Experimentally, AuBr3 (P21/c) has a volume of 30.66 Å³/atom (diffraction). rhombohedral AuBr3 (space group R-3m, no. 166) was studied in PET-OMat-S (machine-learned potential), where its volume equals 31.9 Å³ per atom.
Within DFT-r2SCAN, NiAgPd3Al (space group P-6m2) is found to have a volume of 14.6 Å³ per atom.
rhombohedral MgCuSSe (space group R3m, no. 160) was studied in r2SCAN+SOC, where its volume equals 21.5 Å³ per atom.
Within PET-OMat-S (machine-learned potential), anti-ThCr2Si2-type Dy2BiO2 (at 2.5 GPa) is found to have a volume of 19.8 Å³ per atom.
Within DFT-r2SCAN, rhombohedral NbCo (space group R-3m, no. 166) is found to have a volume of 14.8 Å³ per atom.
tetragonal Mn2Al (space group I4/mmm, no. 139) was studied in DFT-r2SCAN, where its volume equals 11.3 Å³ per atom.
Within DFT-HSE06, monoclinic AlCu11 (space group C2/m, no. 12) is found to have a volume of 12.2 Å³ per atom.
Within HISS, orthorhombic Cu2SnTe3 (space group Imm2, no. 44) (biaxially strained by +0.5% in the (010) plane) is found to have a volume of 28.9 Å³ per atom.
Within PET-MAD-S 1.6 (machine-learned potential), Nb3FeCu (space group Fmmm) is found to have a volume of 15.9 Å³ per atom.
monoclinic FeCoPd4Ni5 (space group Cm, no. 8) (biaxially strained by -3% in the (001) plane) was studied in EAM (force field), where its volume equals 12.3 Å³ per atom.
cubic KHgBr3 (space group Pm-3m, no. 221) was studied in DFT-PBEsol, where its volume equals 33.3 Å³ per atom.
Within PET-OMat-S (machine-learned potential), cubic VCo (space group Pm-3m, no. 221) ([111] axis strained uniaxially by +3%) is found to have a volume of 12.3 Å³ per atom.
Within PET-OMAD-S (machine-learned potential), Ge3Si2C (space group Cm) (at 3 GPa) is found to have a volume of 16.9 Å³ per atom.
Within Stillinger-Weber (force field), rhombohedral Cd2Zn5Te7 (space group R3m, no. 160) is found to have a volume of 29.9 Å³ per atom.
Within DFT-PBEsol, CaCd2SSe2 (space group Imm2) is found to have a volume of 28.8 Å³ per atom.
In experiments on FeWO4 (P2/c), the volume is 11.25 Å³/atom (diffraction). Within DFT-PBEsol, triclinic FeWO4 (space group P-1, no. 2) (remark: doubtful: it relaxed to a cell whose proportions differ from the given one's by over 8%) is found to have a volume of 10.8 Å³ per atom.